{"compound": "Ca2PBr", "space_group": "R-3m", "method": "PBEsol", "a [Å]": 4.179, "lattice constant c [Å]": 20.80, "ρ [g/cm^3]": 3.025, "mean nearest-neighbour distance [Å]": 2.892, "average distance between Ca and its 6 nearest neighbours [Å]": 2.982}
{"compound": "Ga2NbZr3C2", "space_group": "P3m1", "system": "V_C^{×} center (next to 6 Zr), 32-atom supercell, elemental reference states", "method": "MACE-MPA-0 (machine-learned potential)", "ΔE_f [eV]": 2.80}
{"compound": "Mg3Ba", "space_group": "P63/mmc", "method": "r2SCAN", "cell volume per atom [Å3/atom]": 34.4}
{"compound": "Al3Zn2(11-20)", "space_group": "P-3m1", "system": "9.8 Å thick", "method": "rMS-RPBEl", "workfunction [eV]": 4.11}
{"compound": "IrSrBN(100)", "space_group": "P4/nmm", "system": "16.9 Å thick", "method": "HSE12", "calculated bandgap energy [eV]": 0.00}
{"compound": "InBiO4", "space_group": "P2/c", "method": "PBEsol", "calculated widest band gap in the vicinity of the Fermi level [eV]": 1.332, "calculated HOMO-LUMO energy gap ΔE_HL [eV]": 0.000}
{"compound": "H8CdC4N6S4", "space_group": "P-1", "system": "S_i^{×} center, 46-atom supercell", "method": "B1WC", "calculated widest band gap in the vicinity of the Fermi level [eV]": 3.419, "calculated HOMO-LUMO energy gap ΔE_HL [eV]": 3.419}
{"compound": "niobium trisulphide-I", "method": "r2SCAN+D3(BJ)", "a [Å]": 4.982, "lattice parameter b [Å]": 6.742, "lattice constant c [Å]": 9.144, "lab value": "a = 4.963, b = 6.73, c = 9.144 Å (single crystal, single-crystal X-ray diffraction, on the paper's own axes)"}
{"compound": "Cu3AsS4", "space_group": "P-43m", "system": "Ir substituting for Cu, 1 in 12", "method": "HSE06", "remark": "doubtful: it includes the strain energy of another functional's geometry", "substitutional energy [eV]": 1.45}
{"compound": "magnesium ditelluride (MgTe2)", "space_group": "Pnnm", "method": "HSE06", "calculated widest band gap in the vicinity of the Fermi level [eV]": 1.481, "calculated HOMO-LUMO energy gap ΔE_HL [eV]": 1.481}
{"compound": "herzenbergite (tin(II) sulfide)", "system": "Ir_Sn center, 1 of 16 replaced", "method": "LDA", "remark": "doubtful", "total spin moment per cell [μB]": 0.002, "maximum local spin moment [μB]": 0.000}
{"compound": "Bi2Sb4S2Te7", "space_group": "P3m1", "system": "Cl_Te center (site 5 of 7), 1 of 21 replaced", "method": "LDA", "remark": "doubtful: the cells may differ in a second way, such as a distortion that only some of them made, so their differences needn't come from the stated change", "substitutional energy [eV]": -0.75}
{"compound": "CrCaNaH6", "space_group": "F-43m", "method": "mBJ", "calculated widest band gap in the vicinity of the Fermi level [eV]": 3.250, "calculated HOMO-LUMO energy gap ΔE_HL [eV]": 3.250}
{"compound": "AlPt2Mn(110)", "space_group": "P4/mmm", "system": "8.0 Å thick", "method": "PBEsol", "remark": "not the ground state", "mean nearest-neighbour distance [Å]": 2.586, "slab thickness between the outermost nuclei [Å]": 6.487, "closest atom–atom distance [Å]": 2.482}
{"compound": "Mo5WTa", "space_group": "I4mm", "system": "V_W^{×} center, 35-atom supercell", "method": "HSE06", "N(E) within ~0.4 eV of E_F [states/eV per atom]": 0.464}
{"compound": "HfZr4Nb2N7", "space_group": "Cm", "method": "HSE06", "N(E) within ~0.4 eV of E_F [states/eV per atom]": 0.292}
{"compound": "Nb5Te", "space_group": "Cmmm", "system": "V_Te^{×} center, 24-atom supercell", "method": "r2SCAN", "N(E) within ~0.4 eV of E_F [states/eV per atom]": 0.901}
{"compound": "CaCoSi", "space_group": "P4/nmm", "system": "(100) surface, 5.8 Å film", "method": "HSE06", "remark": "doubtful: it includes the strain energy of another functional's geometry", "γ_surf [J m-2]": 1.41}
{"compound": "AuBa2S2Br", "space_group": "R-3m", "method": "GAM", "cell volume per atom [Å3/atom]": 39.4}
{"compound": "InAgSeTe", "space_group": "Cc", "method": "LAK", "remark": "doubtful: it includes the strain energy of another functional's geometry", "E_form [eV atom⁻¹]": -0.51}
{"compound": "CsCl-type PdCa(110)", "space_group": "Pm-3m", "system": "12.3 Å thick", "method": "r2SCAN", "remark": "doubtful", "N(E) within ~0.2 eV of E_F [states/eV per atom]": 0.340}
{"compound": "In3AsSb2(100)", "space_group": "Cmc21", "system": "8.7 Å thick", "method": "PET-OMat-S (machine-learned potential)", "γ_surf [J m-2]": 0.27}
{"compound": "Ti2Ru3Ir3Al4", "space_group": "Imm2", "system": "Rh substituting for Ir (next to 6 Al, 4 Ir, 2 Ru and 2 Ti), 1 in 6", "method": "r2SCAN", "a [Å]": 4.244, "lattice parameter b [Å]": 4.270, "lattice constant c [Å]": 18.15, "avg. dopant–NN distance (14 neighbors) [Å]": 2.793, "ΔV/V (per-atom volumes) [%]": -0.076}
{"compound": "Al7Ag2Mg3", "space_group": "R-3m", "system": "Al_Ag^{×} center, 48-atom supercell", "method": "PBEsol", "N(E) within ~0.4 eV of E_F [states/eV per atom]": 0.356}